Simulation summary

LiCuBr2 (P4/mmm) / SevenNet-l3i5 (machine-learned potential) / Voigt–Reuss–Hill shear modulus 11.35 GPa / Hill Young's modulus EH 30.82 GPa / single-crystal elastic constant C11 59.41 GPa / single-crystal elastic constant C12 23.75 GPa / single-crystal elastic constant C13 30.62 GPa / single-crystal elastic constant C33 40.20 GPa
Ga2CS (R-3m) / PET-MAD-S 1.6 (machine-learned potential) / Voigt–Reuss–Hill shear modulus 83.16 GPa / Hill Young's modulus EH 210.0 GPa / single-crystal elastic constant C11 286.2 GPa / single-crystal elastic constant C12 81.72 GPa / single-crystal elastic constant C13 70.78 GPa / single-crystal elastic constant C33 309.4 GPa
rock-salt boron nitride / r2SCAN / Voigt–Reuss–Hill shear modulus 328.0 GPa / Hill Young's modulus EH 772.5 GPa / single-crystal elastic constant C11 542.1 GPa / single-crystal elastic constant C12 327.7 GPa / single-crystal elastic constant C44 662.5 GPa; vs experiment: BN (cubic, F-43m): shear modulus = 409 GPa (isotropic average); BN (α, P63/mmc): Young's modulus = 33.73 GPa (ceramic, 298 K, hot-pressed, perpendicular to pressing direction)
FePtNi3 (I4mm) / PET-OMat-S (machine-learned potential) / Voigt–Reuss–Hill shear modulus 79.67 GPa / Hill Young's modulus EH 210.6 GPa / single-crystal elastic constant C11 329.8 GPa / single-crystal elastic constant C12 105.4 GPa / single-crystal elastic constant C13 164.4 GPa / single-crystal elastic constant C33 244.9 GPa
VCoSi (F-43m) / SevenNet-l3i5 (machine-learned potential) / Voigt–Reuss–Hill shear modulus 41.05 GPa / Hill Young's modulus EH 116.0 GPa / single-crystal elastic constant C11 270.5 GPa / single-crystal elastic constant C12 197.6 GPa / single-crystal elastic constant C44 44.42 GPa / ν_VRH 0.413
MgCuPI (P4/mmm) / PET-OMat-S (machine-learned potential) (remark: doubtful: the cell is unstable against strain in DFT) / Voigt–Reuss–Hill shear modulus 14.25 GPa / Hill Young's modulus EH 39.69 GPa / single-crystal elastic constant C11 85.89 GPa / single-crystal elastic constant C12 84.05 GPa / single-crystal elastic constant C13 29.04 GPa / single-crystal elastic constant C33 105.8 GPa
Ga4P2AsSb (Cm) / GFN1-xTB (tight binding) / Voigt–Reuss–Hill shear modulus 31.62 GPa / Hill Young's modulus EH 81.15 GPa / ν_VRH 0.283 / empirically estimated Vickers hardness 4.774 GPa / polycrystalline longitudinal sound velocity 4.770 km s⁻¹ / speed of sound (shear waves, polycrystal) 2.623 km s⁻¹
Pb2SnSe3 (P-3m1) / PBE / Voigt–Reuss–Hill shear modulus 28.00 GPa / Hill Young's modulus EH 70.13 GPa / single-crystal elastic constant C11 82.41 GPa / single-crystal elastic constant C12 23.55 GPa / single-crystal elastic constant C13 35.37 GPa / single-crystal elastic constant C33 71.09 GPa
C2Si (P3m1) / GFN1-xTB (tight binding) / Voigt–Reuss–Hill shear modulus 155.7 GPa / Hill Young's modulus EH 388.0 GPa / single-crystal elastic constant C11 426.5 GPa / single-crystal elastic constant C12 137.7 GPa / single-crystal elastic constant C13 143.2 GPa / single-crystal elastic constant C33 621.2 GPa
NaCsGeCl6 (F-43m) / PET-MAD-S 1.6 (machine-learned potential) / Voigt–Reuss–Hill shear modulus 9.26 GPa / Hill Young's modulus EH 23.77 GPa / single-crystal elastic constant C11 36.06 GPa / single-crystal elastic constant C12 9.49 GPa / single-crystal elastic constant C44 7.24 GPa / ν_VRH 0.284
AlSb (aluminum antimonide) (F-43m) / RPBE / Voigt–Reuss–Hill shear modulus 30.57 GPa / Hill Young's modulus EH 75.61 GPa / energy relative to wurtzite -7.97 meV atom⁻¹; vs experiment: shear modulus = 31.9 GPa, Young's modulus = 79.4 GPa (zincblende, isotropic polycrystal average)
Na2YS2F (Cmmm), on the lattice of Na2YSe2F / PBEsol / Voigt–Reuss–Hill shear modulus 21.64 GPa / Hill Young's modulus EH 53.91 GPa / ν_VRH 0.245 / polycrystalline longitudinal sound velocity 5.010 km s⁻¹ / speed of sound (shear waves, polycrystal) 2.910 km s⁻¹
Cd2HgZn2S5 (Cm) / PET-MAD-S 1.6 (machine-learned potential) / Voigt–Reuss–Hill shear modulus 20.80 GPa / Hill Young's modulus EH 56.30 GPa
CuCo2 (C2/m) / EAM (force field) / Voigt–Reuss–Hill shear modulus 61.81 GPa / Hill Young's modulus EH 163.8 GPa / ν_VRH 0.325 / polycrystalline longitudinal sound velocity 5.189 km s⁻¹ / speed of sound (shear waves, polycrystal) 2.643 km s⁻¹ / Debye temperature from elastic constants 392.4 K
In2GaAl3Sb6 (P3m1) / PET-OMat-S (machine-learned potential) / Voigt–Reuss–Hill shear modulus 23.26 GPa / Hill Young's modulus EH 59.24 GPa / single-crystal elastic constant C11 76.48 GPa / single-crystal elastic constant C12 32.12 GPa / single-crystal elastic constant C13 20.43 GPa / single-crystal elastic constant C33 92.96 GPa
Janus SnSSe (P3m1) / PBE+D3(BJ) / Voigt–Reuss–Hill shear modulus 21.17 GPa / Hill Young's modulus EH 52.79 GPa / single-crystal elastic constant C11 113.1 GPa / single-crystal elastic constant C12 30.57 GPa / single-crystal elastic constant C13 15.37 GPa
ordered Sn0.5Ge0.5C3 (P-42m) / GFN1-xTB (tight binding) / Voigt–Reuss–Hill shear modulus 162.9 GPa / Hill Young's modulus EH 409.2 GPa / single-crystal elastic constant C11 402.6 GPa / single-crystal elastic constant C12 225.6 GPa / single-crystal elastic constant C13 183.9 GPa
kappa-Co3AlC (Pm-3m), on the lattice of Co3ZnC / PBE / Voigt–Reuss–Hill shear modulus 111.4 GPa / Hill Young's modulus EH 286.4 GPa / single-crystal elastic constant C11 433.9 GPa / single-crystal elastic constant C12 116.8 GPa / single-crystal elastic constant C44 87.65 GPa / largest local spin magnetic moment μ_spin 0.000 μB
AlBNSb (P-6m2) / PET-MAD-S 1.6+D3(BJ) (machine-learned potential) / Voigt–Reuss–Hill shear modulus 28.26 GPa / Hill Young's modulus EH 74.20 GPa / single-crystal elastic constant C11 333.2 GPa / single-crystal elastic constant C12 147.3 GPa / single-crystal elastic constant C13 4.76 GPa / single-crystal elastic constant C33 22.05 GPa
cubic CsPbF3 (Pm-3m) / PBEsol / Voigt–Reuss–Hill shear modulus 17.35 GPa / Hill Young's modulus EH 46.16 GPa / single-crystal elastic constant C11 95.39 GPa / single-crystal elastic constant C12 20.28 GPa / single-crystal elastic constant C44 9.74 GPa
cubic strontium hafnate / PBEsol / Voigt–Reuss–Hill shear modulus 105.7 GPa / Hill Young's modulus EH 264.1 GPa / single-crystal elastic constant C11 375.4 GPa / single-crystal elastic constant C12 76.32 GPa / single-crystal elastic constant C44 83.49 GPa; vs experiment: SrHfO3 (orthorhombic perovskite, Pnma): shear modulus = 87.9 GPa (ceramic, 298 K, 91% dense, ultrasonic pulse-echo), Young's modulus = 220 GPa (ceramic, 298 K, 91% dense, ultrasonic pulse-echo)
InGa2PAs2 (P3m1) / PBE / Voigt–Reuss–Hill shear modulus 35.03 GPa / Hill Young's modulus EH 87.70 GPa / single-crystal elastic constant C11 108.5 GPa / single-crystal elastic constant C12 34.97 GPa / single-crystal elastic constant C13 29.28 GPa / single-crystal elastic constant C33 126.4 GPa
ScInN2 (R-3m) / PET-MAD-S 1.6 (machine-learned potential) / Voigt–Reuss–Hill shear modulus 114.2 GPa / Hill Young's modulus EH 286.4 GPa / single-crystal elastic constant C11 384.5 GPa / single-crystal elastic constant C12 109.3 GPa / single-crystal elastic constant C13 94.78 GPa / single-crystal elastic constant C33 375.3 GPa
LiYSeTe (P3m1) / PBEsol / Voigt–Reuss–Hill shear modulus 24.35 GPa / Hill Young's modulus EH 60.65 GPa / single-crystal elastic constant C11 85.40 GPa / single-crystal elastic constant C12 27.05 GPa / single-crystal elastic constant C13 15.48 GPa
Ga2AlBN4 (Cm) / PET-OMAD-S (machine-learned potential) / Voigt–Reuss–Hill shear modulus 66.19 GPa / Hill Young's modulus EH 179.8 GPa / ν_VRH 0.358 / empirically estimated Vickers hardness 9.995 GPa / polycrystalline longitudinal sound velocity 7.735 km s⁻¹ / speed of sound (shear waves, polycrystal) 3.640 km s⁻¹
GaBiO4 (P3121) / MACE-MPA-0 (machine-learned potential) / Voigt–Reuss–Hill shear modulus 4.90 GPa / Hill Young's modulus EH 13.77 GPa / single-crystal elastic constant C11 37.90 GPa / single-crystal elastic constant C12 22.14 GPa / single-crystal elastic constant C13 11.24 GPa / single-crystal elastic constant C33 51.80 GPa
Zn5Se2Te3 (Cm) / SevenNet-0 (machine-learned potential) / Voigt–Reuss–Hill shear modulus 16.75 GPa / Hill Young's modulus EH 44.94 GPa / ν_VRH 0.342 / polycrystalline longitudinal sound velocity 3.618 km s⁻¹ / speed of sound (shear waves, polycrystal) 1.774 km s⁻¹ / Debye temperature from elastic constants 197.6 K
rock-salt PbTe (Fm-3m) / PET-MAD-S 1.6 (machine-learned potential) / Voigt–Reuss–Hill shear modulus 19.99 GPa / Hill Young's modulus EH 51.13 GPa / single-crystal elastic constant C11 104.4 GPa / single-crystal elastic constant C12 5.65 GPa / single-crystal elastic constant C44 9.76 GPa / ν_VRH 0.279; vs experiment: shear modulus = 21.1 GPa (300 K, ultrasonic pulse-echo), Young's modulus = 54.1 GPa (rock salt, ultrasonic sound velocity), C11 = 105.3 GPa (rock salt, 300 K), C12 = 7.7 GPa (altaite, 298 K), C44 = 13 GPa (302 K, ultrasonic pulse-echo), Poisson's ratio = 0.26
W2CrO9 (P4/mmm) / PET-OMat-S (machine-learned potential) / Voigt–Reuss–Hill shear modulus 106.6 GPa / Hill Young's modulus EH 259.6 GPa / single-crystal elastic constant C11 490.8 GPa / single-crystal elastic constant C12 19.77 GPa / single-crystal elastic constant C13 -7.08 GPa / single-crystal elastic constant C33 399.3 GPa
cubic perovskite PTO / PBE / Voigt–Reuss–Hill shear modulus 91.00 GPa / Hill Young's modulus EH 232.4 GPa / single-crystal elastic constant C11 285.3 GPa / single-crystal elastic constant C12 118.3 GPa / single-crystal elastic constant C44 96.37 GPa; vs experiment: C11 = 234 GPa (cubic paraelectric, 783 K), C44 = 62 GPa (cubic paraelectric, 783 K); PbTiO3 (P4mm): Young's modulus = 81 GPa (298 K)
Pt2GeSi (P21/m) / MACE-MPA-0 (machine-learned potential) / Voigt–Reuss–Hill shear modulus 56.27 GPa / Hill Young's modulus EH 152.1 GPa / ν_VRH 0.352 / polycrystalline longitudinal sound velocity 4.389 km s⁻¹ / speed of sound (shear waves, polycrystal) 2.099 km s⁻¹ / Debye temperature from elastic constants 279.1 K
ordered Ga0.75In0.25Sb (P3m1) / r2SCAN (remark: doubtful) / Voigt–Reuss–Hill shear modulus 26.15 GPa / Hill Young's modulus EH 66.41 GPa / single-crystal elastic constant C11 84.09 GPa / single-crystal elastic constant C12 38.02 GPa / single-crystal elastic constant C13 20.33 GPa / single-crystal elastic constant C33 107.2 GPa